First-principles data

We ran r2SCAN+rVV10 on Ti2MoAs5 (Cm, monoclinic) and found that its density is 6.73 g/cm3, its E_hull (compound itself excluded from the hull) is 98 meV atom⁻¹, its cohesive energy is 4.47 eV/atom and its electronic density of states at the Fermi level N(EF) is 0.07 per eV per atom.

We ran HSEsol on YbHgCl2 (P-3m1) and found that its calculated minimum direct energy gap is 2.70 eV, its density is 5.55 g/cm3 and its E_hull (compound itself excluded from the hull) is 116 meV atom⁻¹.

We ran r2SCAN+rVV10 on Ba2As (P21/c) and found that its magnetic moment per atom is 0.00 μB per atom.

We ran DFT-r2SCAN on CsCl-type caesium bromide (Pm-3m, cubic) and found that its magnetic moment per atom is 0.00 μB per atom.

When Ti5V2FeC8 (I4/mmm) is calculated with DFT-r2SCAN, the max. atomic moment is 1.51 μ_B, the magnetization is 0.00 T, the abs((N_↑ − N_↓)/(N_↑ + N_↓)) at EF is 0.00 % and the energy gain of the FM state over the most stable alternative spin configuration is -33 meV per magnetic atom.

When Sr2Nb2O5 (P21, monoclinic) is calculated with DFT-r2SCAN, the atomic volume is 15.4 Å³ per atom.

When LaTa2NbN6 (P21/c, monoclinic) is calculated with DFT-r2SCAN, the calculated minimum direct energy gap is 1.70 eV.

When Co3Rh2Pt (P6322, hexagonal) is calculated with DFT-r2SCAN, the max. atomic moment is 2.18 μ_B, the magnetization is 1.20 T, the abs((N_↑ − N_↓)/(N_↑ + N_↓)) at EF is 66 % and the energy gain of the FM state over the most stable alternative spin configuration is 107 meV per magnetic atom.

We ran DFT-r2SCAN on La2MnN3 (Immm) and found that its atomic volume is 15.2 Å³ per atom.

We ran DFT-r2SCAN on K5Ni4Fe2O16 (P-3m1) (remark: the magnetic order is undecided) and found that its magnetic moment per atom is 0.04 μB per atom.

We ran DFT-r2SCAN on PdPt7 (Fm-3m) (no spin) and found that its density is 20.08 g/cm3, its cohesive energy is 5.50 eV/atom and its electronic density of states at the Fermi level N(EF) is 1.894 per eV per atom.

We ran r2SCAN+rVV10 on Cu2Cd2SnSe5 (C2, monoclinic) (no spin) and found that its formation energy is -0.48 eV/atom.

When a WMoRe4C4(10-10) slab (P-6m2, hexagonal) is calculated with DFT-r2SCAN, the surface formation energy is 3.67 J/m^2.

When CaC2 (P-1) is calculated with DFT-r2SCAN, the atomic volume is 14.6 Å³ per atom. Measurements on CaC2 (Pn-3m) find a volume of 15.68 Å³/atom (diffraction).

We ran DFT-r2SCAN on a Mn2Co3NiSi3(0001) slab (P63/mcm, hexagonal) and found that its surface formation energy is 1.49 J/m^2.

When a L21 Fe2VGa(210) slab is calculated with DFT-r2SCAN, the surface formation energy is 2.39 J/m^2.

When niobium monoarsenide (NbAs) (Pnma, orthorhombic) is calculated with DFT-r2SCAN, the density is 7.71 g/cm3, the cohesive energy is 5.37 eV/atom and the electronic density of states at the Fermi level N(EF) is 0.36 per eV per atom. Experiment gives NbAs (tetragonal, I41md) a density of 7.93 g/cm³.

We ran r2SCAN+rVV10 on SiTeO5 (P212121) and found that its density is 4.28 g/cm3, its E_hull (compound itself excluded from the hull) is 30 meV atom⁻¹ and its cohesive energy is 4.94 eV/atom.

When HfSbPS6 (P6322, hexagonal) is calculated with r2SCAN+rVV10, the atomic volume is 23.7 Å³ per atom.

When Rh2O3(II)-type diiron trioxide is calculated with DFT-HSE06, the calculated minimum direct energy gap is 3.19 eV. Measurements on Fe2O3 (corundum, R-3c) find a smallest direct gap of 2.58 eV (photoelectrochemical spectral response).

We ran DFT-r2SCAN on In2Ta2O5 (Cmcm, orthorhombic) and found that its atomic volume is 18.2 Å³ per atom.

When Pd2AuGaO5 (Amm2, orthorhombic) is calculated with DFT-r2SCAN, the density is 8.02 g/cm3, the E_hull (compound itself excluded from the hull) is 57 meV atom⁻¹, the cohesive energy is 4.02 eV/atom and the electronic density of states at the Fermi level N(EF) is 0.13 per eV per atom.

When TiGeMoO6 (P-421m, tetragonal) is calculated with r2SCAN+U, the formation energy is -2.39 eV/atom.

When LN-type zinc tin trioxide is calculated with DFT-r2SCAN, the calculated minimum direct energy gap is 2.00 eV. Measurements on ZnSnO3 (R3c) find a band gap of 3.4 eV.

We ran r2SCAN+rVV10 on Li3Sr2CaBi3 (P63/mcm, hexagonal) and found that its G is 28.4 GPa and its Young's modulus E is 67 GPa.

When Fe11O16 (R-3m, rhombohedral) is calculated with r2SCAN+U, the G is 55 GPa and the Young's modulus E is 147 GPa.

When InAlNbTe5 (P1, triclinic) is calculated with r2SCAN+rVV10, the formation energy is -0.46 eV/atom.

We ran r2SCAN+rVV10 on Ba3PbSe4 (Pm-3m) and found that its atomic volume is 34.3 Å³ per atom.

We ran r2SCAN+rVV10 on Cd6TeSe5 (Pmm2, orthorhombic) and found that its magnetic moment per atom is 0.00 μB per atom.

We ran G0W0 with spin-orbit coupling on KSrSb (P4/nmm, tetragonal) and found that its calculated band gap is 2.22 eV.

When V3Cu4 (I4/mmm, tetragonal) is calculated with DFT-r2SCAN, the max. atomic moment is 1.33 μ_B, the magnetization is 0.00 T, the abs((N_↑ − N_↓)/(N_↑ + N_↓)) at EF is 0.00 % and the energy gain of the FM state over the most stable alternative spin configuration is -51.2 meV per magnetic atom.

We ran DFT-r2SCAN on MnFe8 (I4/mmm, tetragonal) and found that its density is 7.79 g/cm3, its E_hull (compound itself excluded from the hull) is 47 meV atom⁻¹, its cohesive energy is 4.46 eV/atom and its electronic density of states at the Fermi level N(EF) is 0.70 per eV per atom.